{"formula": "WVN2", "sg": "Pmm2", "xc": "PBEsol", "lowest q = 0 optical phonon frequency ν_opt (minus sign if imaginary) [cm^-1]": 217.7}
{"formula": "face-centered cubic elemental silver", "measured": "volume = 16.87 Å³/atom (diffraction)", "xc": "r2SCAN", "atomic volume [Å³/atom]": 17.3}
{"formula": "NaCoO2 (sodium cobalt oxide)", "sg": "C2/m, #12", "xc": "PBE", "density of states within about 0.2 eV of the Fermi energy [states/eV per atom]": 0.579, "Fermi-surface average of vF [10⁵ m/s]": 1.031, "spin polarization near the Fermi level [%]": -95.10, "highest spin moment of any atom [Bohr magnetons]": 1.616}
{"formula": "AlBN2", "sg": "P3m1, #156", "case": "at 4.5 GPa", "xc": "PBE+D3(BJ)", "volumetric change [%]": -9.469}
{"formula": "PdCrO2", "sg": "C2/m", "case": "+1% biaxial strain in the (001) plane", "measured": "unstrained PdCrO2 (delafossite, paramagnetic, R-3m): band gap = 0 eV (metallic, no gap)", "xc": "PBEsol", "calculated band gap Eg [eV]": 0.00}
{"formula": "InPO4 (indium(III) phosphate)", "sg": "Pnma, #62", "case": "-2.4% uniaxial strain along [010]", "measured": "unstrained InPO4 (Cmcm): volume = 11.75 Å³/atom (diffraction)", "xc": "r2SCAN", "atomic volume [Å³/atom]": 12.3}
{"formula": "HTaO3", "sg": "R-3, #148", "xc": "MACE-MPA-0 (machine-learned potential)", "atomic volume [Å³/atom]": 11.7}
{"formula": "BaTiGe", "sg": "P4/nmm", "case": "+1.6% biaxial strain in the (001) plane, other dimensions held", "xc": "SevenNet-l3i5 (machine-learned potential)", "E_strained − E_unstrained [meV atom⁻¹]": 2.192, "mean in-plane stress (negative in compression) [GPa]": 0.662}
{"formula": "Heusler LiAg2In", "sg": "Fm-3m", "xc": "WC", "remark": "without LO-TO splitting", "highest optical phonon frequency at Γ [cm^-1]": 310}
{"formula": "NaZnBO3", "sg": "C2/c, #15", "xc": "SevenNet-l3i5+D3(BJ) (machine-learned potential)", "atomic volume [Å³/atom]": 10.2}
{"formula": "ZrSe2 (zirconium diselenide)", "sg": "P42/nmc, #137", "measured": "ZrSe2 (P-3m1): smallest direct gap = 1.61 eV", "xc": "LDA", "calculated Eg (direct) [eV]": 0.428}
{"formula": "Mg2Cd2ZnHgTe6", "sg": "C2, #5", "case": "+0.5% biaxial strain in the (100) plane", "xc": "LDA", "effective mass of electrons [mₑ]": 0.08}
{"formula": "CeAgCuGe2", "sg": "I-4m2, #119", "xc": "PBE", "unit cell dimension a [Å]": 4.245, "lattice parameter c [Å]": 10.70, "mass per unit volume [g/cc]": 7.868, "mean NN distance [Å]": 2.664, "min. Ge–1NN distance [Å]": 2.472, "longest center-to-vertex distance in the Ge coordination polyhedron [Å]": 2.564}
{"formula": "LiIn7", "sg": "P-6m2, #187", "xc": "PBEsol", "remark": "doubtful", "mean NN distance [Å]": 3.153}
{"formula": "Li2InPb", "sg": "Fm-3m, #225", "xc": "MACE-MPA-0 (machine-learned potential)", "remark": "without LO-TO splitting", "highest optical phonon frequency at Γ [cm^-1]": 252}
{"formula": "Lu (lutetium)", "sg": "P63/mmc, #194", "measured": "volume = 29.69 Å³/atom (diffraction)", "xc": "r2SCAN", "atomic volume [Å³/atom]": 29.1}